Computed values

KAsSe2(111) surface (space group Cc); r2SCAN meta-GGA (remark: may be polar); surface energy 0.25 J/m2
Ta2CrB2 (space group P4/mbm); r2SCAN meta-GGA; volume 11.3 Å³/atom
Sc6Mg2N (space group Fm-3m); r2SCAN meta-GGA; volume 21.2 Å³/atom
Ba4Bi3MgO12 (space group Im-3m); HSE06 hybrid DFT; density 7.59 g/cm³; energy above competing phases 22 meV/atom
vanadium tetraphosphide (VP4) (space group C2/c), boron at an interstitial site; r2SCAN meta-GGA (remark: with the framework broken); binding energy of one added B atom -2.09 eV
NiRhAs (space group P4/nmm), (111) surface; the study of adsorption in HSE06 (starting from r²SCAN's structures); adsorption energy of O by HSE06 1.06 eV; adsorption energy of N by HSE06 0.69 eV; adsorption energy of N less that of O by HSE06 -0.374 eV
CsCl-type VMn; r2SCAN meta-GGA; net moment 0.10 μB/atom
BeGeN2 (space group Pna21), atoms: as cut; G0W0@r²SCAN; calculated band gap by G0W0 5.56 eV; vs measured: BeGeN2 (Pmc21): band gap 4.9 eV (powder, diffuse reflectance)